Co1 Ir1 [P-6m2]
functional: DFT-r2SCAN
elongation of the crystal's equilibrium form: 1
flatness of the minimum-surface-energy crystal shape: 1.02
dominant facet family's share of the equilibrium crystal shape (ECS) area: 36 %
mean surface energy of the equilibrium morphology: 2.47 J m-2
formation energy of a 5-nanometer particle: 0.262 eV per atom
ECS sphericity: 0.95

O32 Os1 Zr15 [P1]
functional: DFT-r2SCAN
crystallographic density D_x: 6.08 g/cm³
signed distance to the hull of all other phases (positive above): 32 meV/atom
crystal binding energy relative to isolated atoms: 7.38 eV per atom

Mg1 Na2 Te2 [Ibam]
functional: DFT-r2SCAN
bulk modulus B_0: 21 GPa

Bi3 In1 S6 [P2_1/m]
functional: r2SCAN+rVV10
crystallographic density D_x: 6.33 g/cm³
signed distance to the hull of all other phases (positive above): 45 meV/atom
crystal binding energy relative to isolated atoms: 3.35 eV per atom

Cu2 Rb1 S4 V1 [Ama2]
functional: DFT-HSE06
calculated smallest valence-to-conduction band separation at the same k-point: 2.23 eV
calculated E_g (with SOC): 2.14 eV
experiment: band gap 1.45 eV (optical measurement)

Ir1 N40 Si29 [P1]
functional: DFT-HSE06
calculated energy gap: 1.94 eV

Ti2ZnN MAX phase (0001), slab: large
functional: DFT-r2SCAN
Cl adsorption energy (r2SCAN): -3.209 eV

Ag2 K2 Sn1 Te4 (100) [Fmm2]
functional: r2SCAN+rVV10
γ_surf: 0.30 J m-2

α-thorium disilicide (110)
functional: DFT-PBEsol
γ_surf: 1.15 J m-2

Ba1 K1 (0001) [R-3m]
functional: DFT-r2SCAN
work function Φ: 2.29 eV

Ir2 Tm1 (210) [Fd-3m]
functional: DFT-r2SCAN
γ_surf: 2.29 J m-2

Nb12InSn3 [Pmmm], (122) surface
functional: DFT-r2SCAN
work function Φ: 3.99 eV

Zn1 Zr2 (110) [I4/mmm]
functional: DFT-r2SCAN
work function Φ: 4.12 eV

Ca1 Co3 Si2 [Imma]
functional: DFT-r2SCAN
√⟨v_F²⟩: 2.58 10⁵ m/s
Drude plasma frequency for E ∥ a: 3.34 eV
unscreened plasma frequency along b: 1.51 eV
c-axis plasma frequency: 1.54 eV

beta-Mn3Al9Si
functional: DFT-r2SCAN
bulk modulus B_0: 116 GPa

Br4 Cs2 Mg1 [I4/mmm]
functional: DFT-HSE06
calculated energy gap: 5.00 eV

zinc phosphorus triselenide (Zn2P2Se6) [C2/m]
functional: the RPA on parting layers (on PBEsol's orbitals, with r2SCAN+rVV10's spacing and relaxation)
exfoliation energy in the random phase approximation: 15.4 meV/Å²

ordered Hf0.5Zr2.5Si2 [P4/m]
functional: DFT-r2SCAN
total magnetic moment per atom: 0.00 Bohr magnetons per atom

As2 Sr1 Zn2 [P-3m1], neutral Zn monovacancy, Zn-rich
functional: DFT-r2SCAN
defect formation enthalpy ΔH_f: 1.67 eV

chalcopyrite magnesium silicon arsenide (110) [I-42d]
functional: the study of adsorption in HSE06+D4 (starting from r2SCAN's structures)
energy change on oxygen adsorption using the HSE06 hybrid functional with Grimme's D4 dispersion: 0.10 eV
energy change on sulfur adsorption using the HSE06 hybrid functional with Grimme's D4 dispersion: -0.53 eV
HSE06+D4 adsorption energy difference (O minus S): 0.632 eV

Ag1 Rh1 S2 [P2_1/m]
functional: r2SCANh
atomic volume: 19.2 A^3/atom

As4 Sc5 Te1 (001) [Immm]
functional: DFT (LDA)
γ_surf: 0.92 J m-2

Ti2AlSb3 [P-4m2], (112) surface
functional: DFT-r2SCAN
work function Φ: 4.36 eV

Ba2 I1 P1 [R-3m], temperature: 300, carriers: electrons, doping: 19
functional: DFT-r2SCAN
thermoelectric power factor (PF) anisotropy ratio, best/worst axis, with electron doping optimised for the best axis (AMSET, T = 300 K): 1.1
ZT at optimal n-type doping (T = 300 K, assumed κ_L): 0.41
deformation potential constant E_1 for electrons: 3.5 eV
high-frequency dielectric constant used as input to AMSET: 5.2
low-frequency dielectric constant used as input to AMSET: 12.1
effective polar optical phonon energy ħω_po: 22 meV

cubic magnesium hexafluorozirconate
functional: a hybrid's calculation of manganese's light (HSE06 ΔSCF on r2SCAN+U's structure, scaled to measurement)
emission energy E_em of Mn²⁺: 2.172 eV

In3 Rh4 Sc1 [Im-3m]
functional: DFT-r2SCAN
atomic volume: 16.4 A^3/atom

K2 Pd3 Se4 [Fddd]
functional: r2SCAN+rVV10
formation energy: -0.79 eV per atom

Hf5 N7 Sr1 [Cmcm]
functional: DFT-r2SCAN
formation energy: -1.86 eV per atom

As1 Ca1 [P-62m]
functional: r2SCAN+rVV10
rigidity modulus: 33 GPa
modulus of elasticity: 82 GPa

Co1 Nb1 Sn1 (110) [F-43m]
functional: DFT-r2SCAN
remark: on (110), next to Co and Nb
r²SCAN co-adsorption energy of adjacent NH3 fragments: -1.79 eV

Cu2 Ge1 Li1 [Fm-3m]
functional: DFT-r2SCAN
total magnetic moment per atom: 0.00 Bohr magnetons per atom

Ba2TiVS6 [P-3m1], (01-11) surface
functional: DFT-r2SCAN
remark: may be polar
γ_surf: 0.52 J m-2